{"formula": "triclinic TlMg₁₁Se₈S₄", "sg": "P1", "xc": "HSEsol", "V/N [Å3/atom]": 25.2}
{"formula": "rhombohedral K₁₂Hg₂BiTe₅", "sg": "R-3m", "xc": "r2SCAN+rVV10", "V/N [Å3/atom]": 42.9}
{"formula": "monoclinic MnAg₃In₂", "sg": "Pm", "xc": "r²SCAN", "V/N [Å3/atom]": 18.7}
{"formula": "wurtz-kesterite Cu₂ZnSiS₄", "xc": "r²SCAN", "V/N [Å3/atom]": 17.9, "measured": "Cu2ZnSiS4 (Pmn21): volume = 18.26 Å³/atom (296 K, diffraction)"}
{"formula": "BaAlF5", "sg": "P21/c", "xc": "r²SCAN", "V/N [Å3/atom]": 13.5, "measured": "volume = 13.59 Å³/atom (diffraction)"}
{"formula": "tetragonal RhAu₂Al₂", "sg": "I4/mmm", "xc": "r²SCAN", "V/N [Å3/atom]": 15.1}
{"formula": "monoclinic Rb₃AlO₃", "sg": "P2₁/c", "xc": "r²SCAN", "V/N [Å3/atom]": 20.2}
{"formula": "monoclinic Sr₁₁YTi₈O₂₈", "sg": "Cm", "xc": "r2SCAN+rVV10", "V/N [Å3/atom]": 12.8}
{"formula": "tetragonal Ta₃Ge", "sg": "P4/nmm", "xc": "r²SCAN", "V/N [Å3/atom]": 17.4}
{"formula": "rhombohedral V₅Mn₄Fe₂", "sg": "R-3m", "xc": "r²SCAN", "V/N [Å3/atom]": 13.0}
{"formula": "Fe5GeB2", "sg": "I4/mcm", "xc": "r²SCAN", "V/N [Å3/atom]": 10.3}
{"formula": "rhombohedral NiCoSn₂O₆", "sg": "R-3", "xc": "r2SCAN+U", "V/N [Å3/atom]": 11.3}
{"formula": "LiNbO3-type FeScO₃", "xc": "GGA-PBEsol", "V/N [Å3/atom]": 10.6}
{"formula": "orthorhombic MoNiBi₄", "sg": "P2₁2₁2", "xc": "r2SCAN+rVV10", "V/N [Å3/atom]": 25.0}
{"formula": "Ba3AgCdS3F3", "sg": "P-4m2", "xc": "r²SCAN", "V/N [Å3/atom]": 22.5}
{"formula": "orthorhombic Sc₃Si₂S", "sg": "Pmmn", "xc": "r²SCAN", "V/N [Å3/atom]": 18.0}